compound & space group & system & method & remark & conduction-band effective mass [m_0] & experiment \\
\hline
Mo3WS6Se2 & Pm & -0.5% [010] uniaxial strain & GFN1-xTB (tight binding) & doubtful: it relaxed to a cell whose proportions differ from the given one's by over 8% & 0.91 & - \\
GaIn2P3 & Cm & (001) biaxial strain, ε∥ = -1.5%, ε⊥ = 0 & GLLB-SC & - & 0.13 & - \\
CaLi2SiO4 & I-42m & at 7.5 GPa & PBEsol & - & 0.51 & - \\
MoCrO6 & Amm2 & - & LAK & - & 0.98 & - \\
ZnIn2Te4 & I-4 & - & PBE+D3(BJ) & - & 0.09 & - \\
CdSO4 & F-43m & at 1.5 GPa & PBEsol & - & 0.54 & - \\
Al8As5Sb3 & Cm & - & vdW-DF-cx & - & 0.11 & - \\
K3BiCl6 & Fm-3m & - & PBEsol & - & 0.65 & - \\
ZrHf2SiO8 & Pmm2 & - & PBE & - & 0.40 & - \\
SnHgCdSe4 & I-4 & - & GLLB-SC & - & 0.09 & - \\
HfGeSiO6 & P2 & - & SCAN & - & 0.62 & - \\
SiO2 & Pna2_1 & under +0.75% shear between [100] and [010] & PBEsol & - & 0.53 & SiO2 (amorphous): electron mass 0.5 m_e (film, tunnelling effective mass, thermally grown thin oxide, Fowler-Nordheim tunnelling) \\
Au3AsS3 & R3c & - & PBEsol & - & 0.30 & - \\
PbCs2F6 & Fm-3m & at 1 GPa & r2SCAN & - & 1.09 & - \\
Ti2ZrHfO8 & Pmm2 & - & r²SCAN+D3(BJ)-ATM & - & 0.79 & - \\
tausonite (TiSrO3) & - & -1.5% [111] uniaxial strain & PBE & - & 0.56 & TiSrO3 (Pm-3m): electron mass 1.8 mₑ (roughly, a density-of-states mass, at light doping, below 9 K, from the electronic specific heat, on Nb-doped single crystals) \\
SnSiO4 & Cmmm & - & PBEsol & - & 0.27 & - \\
TiSnS4 & P-3m1 & +2.4% biaxial strain in the (0001) plane & optB86b-vdW & - & 0.79 & - \\
SnGeSi2O8 & Immm & - & mBJ & - & 0.36 & - \\
AlCsH4 & Cmc2_1 & - & LDA & - & 1.00 & - \\
AlScO3 & R3m & +2% [11-20] uniaxial strain & PBEsol & doubtful & 1.58 & - \\
SrCaAlTaO6 & F-43m & - & PBEsol & - & 0.75 & - \\
ScGaN2 & P-4m2 & - & GLLB-SC & - & 0.31 & - \\
TiZrPbSrO6 & Pmm2 & ε = +3% along [001], all other strain components zero & PBE & doubtful & 0.89 & - \\